First-principles data

Within RPBE, a sheet of SnSe2 (+0.5% biaxial strain in its plane) is found to have an E_vac − E_VBM of 5.8 eV.
orthorhombic lanthanum gallium oxide [Imma] (-2.4% (010) biaxial strain) was studied in GGA-PBEsol, where its a-axis lattice constant equals 5.338 Å, its unit-cell edge length b equals 7.933 Å, its unit-cell parameter c equals 5.404 Å, its density ρ equals 7.448 g/cm3, its mean nearest-neighbor separation equals 2.032 Å and its d_min(Ga–first shell) equals 1.928 Å. Measurements on unstrained LaGaO3 (perovskite, Pnma) find a density of 7.208 g/cm³ (from unit-cell volume).
monoclinic Na2LiCoF6 [P21/c] was studied in PBE+U, where its total magnetic moment per atom equals 0.0 μB per atom.
cubic ScAgO3 [Pm-3m] was studied in MACE-MPA-0 (machine-learned potential), where its bulk modulus B equals 140 GPa.
orthorhombic GeSiCSn [Pmm2] (under 4 GPa) was studied in GGA-PBE, where its computed electronic band gap equals 0.0 eV.
Within GGA-PBEsol, scheelite-type zirconium orthosilicate (-2% (100) biaxial strain) is found to have an average volume per atom of 10 Å3/atom. Experimentally, unstrained ZrSiO4 (I41/a) has a volume of 9.81 Å³/atom (diffraction).
Within GGA-PBE, monoclinic In2B2PSbAs2 [C2] (remark: without LO-TO splitting) is found to have a highest Γ-point phonon frequency of 624 cm⁻¹.
rhombohedral Li2TaSbO6 [R3] (under 12 GPa) was studied in GGA-PBE (remark: without LO-TO splitting), where its highest Γ-point phonon frequency equals 871 cm⁻¹.
TaGe [F-43m] was studied in WC, where its density of states within about 0.2 eV of the Fermi energy equals 0.812 states/eV per atom and its ⟨vF⟩ equals 3.887 10⁵ m/s.
Within PET-MAD-S 1.6 (machine-learned potential), monoclinic In8N5Sb3 [Pm] is found to have a Voigt–Reuss–Hill shear modulus of 17.32 GPa, a VRH Young's modulus of 47.03 GPa, a ν_VRH of 0.358, a longitudinal acoustic velocity (polycrystalline average) of 3.563 km/s, a polycrystalline transverse sound velocity of 1.677 km/s and a ΘD (elastic) of 198.1 K.
trigonal ReSSe [P-3m1] (using the WSSe cell parameters) was studied in LDA, where its density of states within about 0.2 eV of the Fermi energy equals 0.691 states/eV per atom.
Within GGA-PBE, hexagonal hafnium dioxide [P6422] (under 2 GPa) is found to have a density ρ of 5.833 g/cm3, a mean nearest-neighbor separation of 1.945 Å, a d_min(Hf–first shell) of 1.945 Å, a first-shell Hf bond distance (max.) of 1.948 Å and a volume change of -19.68 %. Experimentally, HfO2 (phase not stated) at ambient pressure has a density of 10.108 g/cm³ (X-ray diffraction).
Within GGA-PBEsol, TiNbRu2 [Fm-3m] (remark: doubtful) is found to have a density of states within about 0.2 eV of the Fermi energy of 0.844 states/eV per atom.
trigonal ordered In2.5Al0.5NSb2 [P3m1] was studied in PET-OMAD-S (machine-learned potential) (remark: without LO-TO splitting), where its highest Γ-point phonon frequency equals 707 cm⁻¹.
Within PET-OMat-S (machine-learned potential), rhombohedral NaMoO3 [R-3c] (+0.5% (0001) biaxial strain) is found to have an average volume per atom of 12 Å3/atom.
Within PBE0@PBE, tetragonal Ca2CdSnCl8 [P4mm] (under 4.5 GPa) is found to have a computed electronic band gap of 3.3 eV.
monoclinic ordered Al0.25Ga0.75N [Pc] was studied in PET-OMat-S (machine-learned potential), where its average volume per atom equals 11 Å3/atom.
trigonal TaSi2Ge3 [P3m1] was studied in GGA-PBE, where its density of states within about 0.2 eV of the Fermi energy equals 0.644 states/eV per atom.
Within GGA-PBEsol, fluorite-type platinum dialuminide [Fm-3m] (using the PtGa2 cell parameters) is found to have a minimum optical phonon frequency ω_min at the Γ point (imaginary modes negative) of 231.3 cm⁻¹.
Within GGA-PBEsol, orthorhombic Cs2SnPbBr3Cl3 [Pmmm] is found to have a harmonic mean of the directional hole effective masses of 0.100 m_0.
Within PBE0@PBE, Na2S [P42/mnm] is found to have a computed smallest direct gap of 3.668 eV.
InGaN2 [Cm] (+0.5% uniaxial strain along [001]) was studied in GGA-PBEsol, where its energy relative to the unstrained structure equals 0.170 meV atom⁻¹ and its uniaxial stress (+ tensile, − compressive) equals 0.906 GPa.
Within GW (G₀W₀@PBE), trigonal Mg3SSe2 [P3m1] is found to have a computed electronic band gap of 4.2 eV.
orthorhombic Ta2S5 [Pmmn] was studied in GGA-PBEsol, where its density ρ equals 4.646 g/cm3, its mean nearest-neighbor separation equals 2.256 Å, its a-axis lattice constant equals 4.573 Å, its unit-cell edge length b equals 14.57 Å and its S-site bond distance averaged over the first neighbor shell equals 2.552 Å.
Within PET-OMat-S (machine-learned potential), InB2As3 [P-6m2] (remark: doubtful: it includes the strain energy of another functional's geometry) is found to have a formation enthalpy of 0.4 eV/atom.
Within GGA-PBE, trigonal Cr2Rh3Sb [P-3m1] is found to have a formation enthalpy of -0.1 eV/atom.
Within GGA-PBE, a two-dimensional crystal of cuprous iodide is found to have an a-axis lattice constant of 4.120 Å, a mean nearest-neighbor separation of 2.671 Å and a distance between the outermost atomic planes of 3.401 Å.
Within r²SCAN, gold is found to have a density of states within about 0.2 eV of the Fermi energy of 0.271 states/eV per atom, a ⟨vF⟩ of 14.23 10⁵ m/s, a Voigt–Reuss–Hill shear modulus of 19.13 GPa, a VRH Young's modulus of 55.12 GPa, a C11 of 170.5 GPa and a C12 of 147.7 GPa. In the lab, it shows a shear modulus of 27.6 GPa, a Young's modulus of 78 GPa (293 K), a C11 of 186 GPa (fcc) and a C12 of 157 GPa (fcc).
hcp La [P63/mmc] (+3% biaxial strain in the (0001) plane) was studied in LDA, where its a-axis lattice constant equals 3.673 Å, its unit-cell parameter c equals 5.764 Å, its density ρ equals 6.849 g/cm3, its mean nearest-neighbor separation equals 3.578 Å, its d_min(La–first shell) equals 3.578 Å and its first-shell La bond distance (max.) equals 3.673 Å. Experiment gives unstrained La (α, P63/mmc) a density of 6.17 g/cm³ (300 K).
Within GGA-PBEsol, gallium(III) arsenide (using the GaP cell parameters) is found to have an electron band mass of 0.29 m_0. In experiments on unstrained GaAs (F-43m), the electron mass is 0.067 m_e (bulk).
orthorhombic ordered Mg0.5Zn0.5O [Pmn21] (-2% (001) biaxial strain) was studied in GGA-PBEsol, where its first-shell Zn bond distance (max.) equals 1.979 Å and its relative change in the (001) interplanar spacing equals 2.063 %.
InGaO3 [R-3] was studied in GGA-PBE, where its average volume per atom equals 12 Å3/atom. In experiments on InGaO3 (P63/mmc), the volume is 11.42 Å³/atom (diffraction).